## MgZn3SeSTe2 in Pm
HSEsol results
computed smallest direct gap: 1.799 eV

## Ba2Te2SeS in P1, -2.4% biaxial strain in the (001) plane
hybrid DFT (HSE06) results
computed smallest direct gap: 1.528 eV
mean in-plane normal stress in the tension-positive convention: -1.397 GPa

## SiC in Imm2, +1.5% biaxial strain in the (010) plane
hybrid DFT (HSE06) results
computed smallest direct gap: 2.555 eV
measured: unstrained SiC (cubic, F-43m): smallest direct gap 6.0 eV (300 K)

## CuGa3As2Te2 in P-4m2
r²SCANh results
computed smallest direct gap: 0.913 eV

## Be2ZnCdSe4 in Pm
hybrid DFT (HSE06) results
computed smallest direct gap: 2.836 eV

## MgV2O6 in C2/m
DD-r²SCANH results
remark: doubtful: this method may have relaxed the cell to another structure than the given one
computed smallest direct gap: 5.450 eV

## NaMgBN2 in I-4m2
hybrid DFT (HSE06) results
computed smallest direct gap: 3.976 eV

## InAl2AsP2 in P3m1
GW (G0W0@r²SCAN) results
computed smallest direct gap: 2.668 eV

## K2CdSnS4 in I-42m, +1.5% biaxial strain in the (110) plane, other dimensions held
DFT-LDA results
computed smallest direct gap: 2.125 eV

## K2SnSe3 in P-1, -1.5% biaxial strain in the (001) plane
r²SCAN+D3(BJ) results
computed smallest direct gap: 2.142 eV

## Sr2PtSe in P4/mmm, on the lattice of Ba2PtSe
DD-RSH-CAM results
computed smallest direct gap: 1.970 eV

## InGaPAs in P3m1, +0.8% biaxial strain in the (10-10) plane
hybrid DFT (HSE06) results
computed smallest direct gap: 0.702 eV
total energy per atom referenced to zero strain: 1.404 meV/atom
mean in-plane normal stress in the tension-positive convention: 1.146 GPa

## MgSc2Se4 spinel
SCAN results
computed smallest direct gap: 1.543 eV
measured: optical gap 2.3 eV (a weak edge, below a stronger one near 2.8 eV, at 295 K, from a Tauc plot of absorption, on a powder)

## Sr2ScNbO6 in Fm-3m
DD-r²SCANH results
computed smallest direct gap: 5.012 eV

## MgZn5Se6 in P3m1, on the lattice of MgZn5S6
DD-r²SCANH results
computed smallest direct gap: 3.724 eV

## ScTlSnBr6 in P312, +0.75% uniaxial strain along [1-100]
DFT (PBEsol) results
computed smallest direct gap: 2.533 eV

## chalcopyrite AgGaTe2, -3% biaxial strain in the (110) plane
DD-r²SCANH results
computed smallest direct gap: 1.430 eV
measured: unstrained AgGaTe2 (chalcopyrite, I-42d): band gap 1.32 eV (direct)

## Y2S3 in C2/m, on the lattice of Sc2S3
DFT (r2SCAN) results
computed smallest direct gap: 1.801 eV
measured: unstrained Y2S3 (monoclinic, P21/m): band gap 2.58 eV

## Ga3Al2BAs6 in P3m1, +0.8% biaxial strain in the (0001) plane
DFT (r2SCAN) results
computed smallest direct gap: 0.286 eV

## monoclinic BaCO3
HLE16 results
computed smallest direct gap: 5.655 eV

## wolframite-type MgMoO4 in P2/c, -2.4% biaxial strain in the (001) plane
WC results
computed smallest direct gap: 2.574 eV
measured: unstrained MgMoO4 (C2/m): band gap 4.97 eV (single crystal, optical absorption edge)

## K2AuSb in Cmcm
DFT-LDA results
computed smallest direct gap: 0.943 eV

## orthorhombic GeS in Pnma
DFT-LDA results
remark: doubtful: it relaxed to a cell whose proportions differ from the given one's by over 8%
computed smallest direct gap: 1.022 eV
measured: smallest direct gap 1.6 eV (single crystal, room-temperature absorption)

## Ga4P3Sb in Amm2
LC-ωPBE results
computed smallest direct gap: 5.437 eV

## Sr2AuP in Fm-3m
DFT-LDA results
computed smallest direct gap: 0.842 eV

## Mg2CdHg4S7 in R3m
DFT (PBEsol) results
computed smallest direct gap: 0.165 eV

## Cu2CdSnTe4 in I-42m, +0.8% uniaxial strain along [001]
hybrid DFT (HSE06) results
computed smallest direct gap: 0.726 eV
total energy per atom referenced to zero strain: 0.217 meV/atom
uniaxial tensile stress (negative in compression): 0.287 GPa

## Mg2Si2P3Sb in C2
QSGW results
computed smallest direct gap: 1.821 eV

## BaMgBO3F in P-6
hybrid DFT (HSE06) results
computed smallest direct gap: 6.901 eV

## SrMgTe2 in R-3m
r²SCAN0 results
computed smallest direct gap: 3.905 eV

## Ga2Al3Sb5 in R3m, at 4 GPa
DFT (PBEsol) results
computed smallest direct gap: 0.768 eV

## RbAg2RhF6 in R-3, +0.8% biaxial strain in the (11-20) plane
rVV10 results
computed smallest direct gap: 1.443 eV